DFT results

Mo2Ti (space group P-3m1, No. 164) was studied in MACE-MPA-0 (machine-learned potential), where its bulk modulus B_0 equals 210 GPa.
Within rigid-ion Morse (force field), Zr2GeO6 (space group P-3m1, No. 164) is found to have a bulk modulus B_0 of 290 GPa.
Ru4PbSi3 (space group R3) was studied in MACE-MPA-0 (machine-learned potential), where its bulk modulus B_0 equals 152 GPa.
Experimentally, BaSe (Fm-3m) has a bulk modulus of 43.4 GPa. B1 BaSe was studied in GGA-PBE, where its bulk modulus B_0 equals 36 GPa.
Within PET-OMat-S (machine-learned potential), CoIrRu (space group P3m1, No. 156) is found to have a bulk modulus B_0 of 250 GPa.
In the lab, ZrSiTe (P4/nmm) shows a bulk modulus of 40.9 GPa (single crystal, high-pressure single-crystal X-ray diffraction). ZrSiTe (space group P4/nmm) was studied in DFT-LDA (remark: doubtful: it relaxed to a cell whose proportions differ from the given one's by over 8%), where its bulk modulus B_0 equals 67 GPa.
Experimentally, Au (Fm-3m) has a bulk modulus of 167 GPa (fcc, commercial purity). Au was studied in GGA-PBE, where its bulk modulus B_0 equals 139 GPa.
Within MACE-MPA-0 (machine-learned potential), AlScLa2O6 (space group Fm-3m, No. 225) is found to have a bulk modulus B_0 of 179 GPa.
Within MACE-MPA-0 (machine-learned potential), GeO (space group Fm-3m, No. 225) is found to have a bulk modulus B_0 of 181 GPa.
Experimentally, ZrC (Fm-3m) has a bulk modulus of 209 GPa (ultrasonic). Within r²SCAN, rock-salt ZrC (space group Fm-3m, No. 225) is found to have a bulk modulus B_0 of 231 GPa.
Ni3Co3FeMn (space group P4mm, No. 99) was studied in SevenNet-l3i5 (machine-learned potential), where its bulk modulus B_0 equals 131 GPa.
GeS2O6 (space group P2_1/c, No. 14) was studied in GGA-PBE, where its bulk modulus B_0 equals 43 GPa.
TiVHf2Si4 (space group Pm, No. 6) was studied in SevenNet-0 (machine-learned potential), where its bulk modulus B_0 equals 148 GPa.
BaPbZr2O6 (space group P4/mmm) was studied in r²SCAN, where its bulk modulus B_0 equals 167 GPa.
cubic NiRbF3 was studied in RPBE, where its bulk modulus B_0 equals 69 GPa.
As measured, In2S3 (I41/amd) has a bulk modulus of 63 GPa (powder, high-pressure X-ray diffraction). Within GGA-PBE, In2S3 (space group R-3c) is found to have a bulk modulus B_0 of 70 GPa.
Within MACE-MPA-0 (machine-learned potential), WReO6 (space group P4/mmm) is found to have a bulk modulus B_0 of 210 GPa.
Within r²SCAN, hexagonal delafossite ScCuO2 is found to have a bulk modulus B_0 of 150 GPa.
Within PBE+D3(BJ), Ga2AsBi (space group P-4m2, No. 115) (remark: doubtful: the cell is unstable against strain in DFT) is found to have a bulk modulus B_0 of 50 GPa.
Within CHGNet 0.3.0+D3(BJ) (machine-learned potential), ordered Mg0.5Zn0.5S0.5Se0.5 (space group P3m1, No. 156) is found to have a bulk modulus B_0 of 56 GPa.
AlAuFeMn (space group F-43m, No. 216) (on the lattice of MnFeNiAl) was studied in MACE-MPA-0 (machine-learned potential), where its bulk modulus B_0 equals 301 GPa.
Within PET-OMat-S (machine-learned potential), PbFe2CaO6 (space group P4/mmm, No. 123) is found to have a bulk modulus B_0 of 132 GPa.
Fe2BiScO6 (space group R3, No. 146) was studied in PET-OMat-S (machine-learned potential), where its bulk modulus B_0 equals 137 GPa.
HfTaC2 (space group P4/mmm) was studied in optB88-vdW, where its bulk modulus B_0 equals 281 GPa.
ordered Si0.125Ge0.875 (space group P3m1, No. 156) was studied in PET-MAD-S 1.6 (machine-learned potential), where its bulk modulus B_0 equals 65 GPa.
Within PET-OMat-S (machine-learned potential), CoFe3B4 (space group Pm, No. 6) is found to have a bulk modulus B_0 of 263 GPa.
In experiments on AlN (P63mc), the bulk modulus is 207.9 GPa (wurtzite). Within PET-OMat-S (machine-learned potential), AlN is found to have a bulk modulus B_0 of 190 GPa.
TaHfO4 (space group R-3m, No. 166) was studied in MACE-MPA-0 (machine-learned potential), where its bulk modulus B_0 equals 281 GPa.
WHf3Si8 (space group Amm2, No. 38) was studied in PET-OMat-S (machine-learned potential), where its bulk modulus B_0 equals 132 GPa.
As measured, InP (F-43m) has a bulk modulus of 72.5 GPa. zinc-blende InP (space group F-43m) was studied in PET-OMat-S+D3(BJ) (machine-learned potential), where its bulk modulus B_0 equals 64 GPa.
Experiment gives Pt (Fm-3m) a bulk modulus of 288.4 GPa (extrapolated to 0 K). Within r²SCAN, Pt is found to have a bulk modulus B_0 of 275 GPa.
Within GGA-PBEsol, In2NAs (space group P-4m2, No. 115) is found to have a bulk modulus B_0 of 83 GPa.